Simulation summary

Calculations on NaLiGeS3 in Cc with r²SCAN+rVV10 yield a D_calc of 2.49 g cm⁻³, a signed distance to the hull of all other phases (positive above) of 54 meV per atom and a cohesive energy of 3.63 eV atom⁻¹.
Calculations on BrCl5CrMn2 in Pmn21 with r²SCAN+U+rVV10 yield a magnetic moment of 0.00 μB per atom.
Calculations on LiInF4 in Pbcn with the RPA on the volume (on PBEsol's orbitals) yield an equilibrium volume V_0 within the random phase approximation (RPA) of 11.57 Å^3/atom. Experimentally, it has a volume of 11.54 Å³/atom (diffraction).
Calculations on Lu2NiOs3 in R-3m with PBE yield a signed distance to the hull of all other phases (positive above) of 3 meV per atom.
With HSE06, we obtain for AgInTe4Zn2 in I-42m a calculated bandgap energy of 1.47 eV.
With r2SCAN, we obtain for Al2CrH6 in Fm-3m a magnetic moment of 0.00 μB per atom.
Calculations on Cs2GaNaP2 in Ibam with rev-vdW-DF2 yield a volume of 28.9 Å^3/atom.
Calculations on GaGe2RbS6 in P1 with r²SCAN+rVV10 yield a volume of 23.9 Å^3/atom.
With r2SCAN, we obtain for B2MnW in Amm2 a volume of 9.6 Å^3/atom.
With r²SCAN+U, we obtain for AsO5V in Cc a heat of formation of -1.83 eV atom⁻¹.
With r2SCAN, we obtain for C3Ti2V in Immm a magnetic moment of 0.00 μB per atom.
With r²SCAN+rVV10, we obtain for N4Th3 in R-3m a heat of formation of -1.90 eV atom⁻¹. Measurements on it find a formation enthalpy of -1305.4 kJ/mol (hexagonal, 298 K).
With r2SCAN, we obtain for AgS4V2 in C2/m a heat of formation of -0.91 eV atom⁻¹.
With r2SCAN, we obtain for CaIr2In in Pmma a magnetic moment of 0.00 μB per atom.
Calculations on F4V in Fdd2 with r²SCAN+U+rVV10 yield a volume of 12.0 Å^3/atom. In the lab, F4V (P21/c) shows a volume of 12.83 Å³/atom (diffraction).
Calculations on CaBi2Ta2O9 in Fmm2 with r2SCAN yield a heat of formation of -2.57 eV atom⁻¹.